DFT results

Within DFT-HSE06, MgBe5S2Te4 (P3m1, #156) (+1.5% uniaxial strain parallel to [0001]) is found to have a volume of 21.3 Å³/atom.

Within DFT-HSE06, ordered Ba0.5Sr0.5 (P63/mmc, #194) is found to have a calculated band gap of 0.00 eV.

Within DFT (LDA), D022 TiAl3 (I4/mmm, #139) is found to have a formation energy of -0.42 eV/atom. When it is measured, the formation enthalpy is -34 kcal/mol.

CoNiCuSn2 (P3m1, #156) (under biaxial strain of -2% in the (11-20) plane) was studied in HISS, where its calculated band gap equals 0.00 eV.

NaBaAs (F-43m, #216) was studied in DFT-PBEsol, where its volume equals 33.9 Å³/atom.

Ga4PAs2Sb (I-4) was studied in DFT-HSE06, where its lowest optical phonon at the zone centre (negative if imaginary) equals 79.29 cm⁻¹.

Within DFT-r2SCAN, CdY2Ag (P4/mmm, #123) (under biaxial strain of -2.4% in the (001) plane) is found to have a strain normal to the (001) plane of 3.818 %.

Within DFT-r2SCAN, LiCa2PO (P4/mmm, #123) is found to have a lattice constant a of 4.647 Å, a lattice constant c of 3.997 Å, a density of 2.579 g/cm³ and a mean distance to the nearest neighbour of 2.342 Å.

In3Al2SbAs4 (R3m, #160) was studied in DFT-PBEsol, where its formation energy equals -0.21 eV/atom.

Pb2CdS2Te (Cm, #8) was studied in MACE-MPA-0 (machine-learned potential), where its volume equals 27.6 Å³/atom.

Within DFT-PBEsol, CaZr2Ir2 (I4/mmm) (+3% biaxial strain in the (001) plane) is found to have a volume of 22.5 Å³/atom.

Within DFT-r2SCAN, Zr3AlCN (P-3m1, #164) is found to have a calculated band gap of 0.00 eV.

Within vdW-DF-cx, Cu2ZnSiS2Te2 (C2, #5) (under biaxial strain of +0.75% in the (001) plane) is found to have a volume of 22.4 Å³/atom.

Within DFT-HSE06, stannite Cu2CdSiTe4 (under biaxial strain of +2% in the (110) plane) is found to have a volume of 29.0 Å³/atom.

Within DFT-HSE06, FeGa2Se4 (P-42m, #111) (remark: not the ground state) is found to have a formation energy of -0.72 eV/atom.

Within DFT-HSE06, PdSe2 (Pa-3, #205) is found to have a calculated band gap of 0.00 eV. When PdSe2 (distorted pyrite-type orthorhombic, Pbca) is measured, the band gap is 0.4 eV.

InAl4As3P2 (Imm2, #44) was studied in DFT-r2SCAN, where its bulk modulus equals 78 GPa.

Within DFT-HSE06, Ag2Cu3In (P-62m, #189) (remark: doubtful: it includes the strain energy of another functional's geometry) is found to have a formation energy of 0.05 eV/atom.

Within PET-OMat-S (machine-learned potential), ordered GaSb0.5As0.5 (P3m1, #156) ((3,3) superlattice) is found to have a volume of 26.9 Å³/atom.

Within DFT-HSE06, Mn2C (I4/mcm, #140) (remark: doubtful: it relaxed to a cell whose proportions differ from the given one's by over 8%; without LO-TO splitting) is found to have a highest zone-center phonon of 502 cm-1.

Zr2HfS2Se4 (P3m1, #156) was studied in r²SCAN+rVV10 (remark: without LO-TO splitting), where its highest zone-center phonon equals 322 cm-1.

rock-salt SnTe (Fm-3m, #225) (+2% uniaxial strain parallel to [110]) was studied in HISS+SOC, where its volume equals 32.1 Å³/atom. When unstrained SnTe (Fm-3m) is measured, the volume is 31.55 Å³/atom (diffraction).

beta-As2Te3 (R-3m, #166) (-4.5% [0001] uniaxial strain, lateral dimensions fixed) was studied in r²SCAN+D3(BJ), where its energy relative to the unstrained cell equals 7.714 meV/atom and its uniaxial stress, positive in tension equals -2.172 GPa.

Within DFT-HSE06, PbCl2 (P21/m, #11) ((100)-plane biaxial strain: +1.5%, cell clamped out of plane) (remark: without LO-TO splitting) is found to have a highest zone-center phonon of 184 cm-1.

AuAgBr6 (R-3, #148) was studied in DFT-r2SCAN (remark: without LO-TO splitting), where its highest zone-center phonon equals 204 cm-1.

RuPt (Pmma, #51) (in the RuRh lattice) was studied in DFT-PBEsol, where its resistivity at 300 K equals 13.6 μΩ cm.

Within LAK, ZrNiGe (P-62m) is found to have a density of states within about 0.2 eV of the Fermi level of 0.470 states/eV per atom.

MoAl2 (Pmmn) was studied in DFT-PBEsol, where its resistivity at 300 K equals 12.2 μΩ cm. Experimentally, MoAl2 (phase not stated) has a resistivity of 241 μΩ cm (293 K).

C40 VSi2 was studied in DFT-PBEsol, where its density of states within about 0.4 eV of the Fermi level equals 0.471 states/eV per atom and its highest zone-centre vibration of the computed cell equals 426.6 cm⁻¹.

Within optB86b-vdW, WTlOI3Br (Cm) is found to have a density of states within about 0.4 eV of the Fermi level of 0.549 states/eV per atom.

TaW4Mo (P-3m1) was studied in DFT-r2SCAN, where its density of states within about 0.2 eV of the Fermi level equals 0.346 states/eV per atom, its Drude plasma energy (mean over directions) equals 6.795 eV, its Drude plasma energy (along c) equals 6.454 eV, its resistivity times mean free path, ρλ (mean over directions) equals 10.05 10⁻¹⁶ Ω m², its resistivity times mean free path, ρλ (in the basal plane) equals 9.750 10⁻¹⁶ Ω m² and its resistivity times mean free path, ρλ (along c) equals 10.72 10⁻¹⁶ Ω m².

Within DFT-HSE06, CaMgSb (I4/mmm, #139) is found to have a density of states within about 0.2 eV of the Fermi level of 0.173 states/eV per atom, a shear modulus (Hill average) of 31.04 GPa, a Young's modulus (Hill average) of 75.87 GPa, an elastic constant C11 of 83.56 GPa, an elastic constant C12 of 38.55 GPa and an elastic constant C13 of 17.39 GPa.